## TiFeGe (P-62m), no spin
r²SCAN results
K_0: 190 GPa

## AsCoLi (P4/nmm, #129)
r²SCAN results
K_0: 74 GPa

## calcite-type CMgO3
r²SCAN results
K_0: 117 GPa
experimental value: bulk modulus 112.34 GPa (magnesite, 298 K)

## Hg2SbTe4Tl (P-3m1, #164)
r2SCAN+rVV10 results
K_0: 38 GPa

## CaO6V2 (C2/m, #12)
r²SCAN results
K_0: 62 GPa
experimental value: bulk modulus 49.1 GPa (powder, high-pressure synchrotron X-ray diffraction)

## B2KNaS4 (P-1, #2)
r2SCAN+rVV10 results
K_0: 27 GPa

## Al2LuSc (Fm-3m, #225)
r²SCAN results
K_0: 77 GPa

## Ca3AuN (Pm-3m)
r²SCAN results
K_0: 60 GPa

## IKNiO6 (P312, #149)
r2SCAN+rVV10 results
K_0: 67 GPa

## CeN3Ta (Pnma, #62)
PBE results
K_0: 228 GPa

## B4EuRe4 (P4_22_12, #94)
r²SCAN results
K_0: 258 GPa

## GaMn2V (Fm-3m, #225)
r²SCAN results
K_0: 103 GPa

## OsRuV2 (Fm-3m, #225), non-spin-polarized
r²SCAN results
K_0: 292 GPa

## AsCoPd (P-62m, #189)
r²SCAN results
K_0: 187 GPa

## ISrTe (P4/nmm, #129)
r²SCAN results
K_0: 32 GPa

## FGdS (P4/nmm, #129)
r²SCAN results
K_0: 111 GPa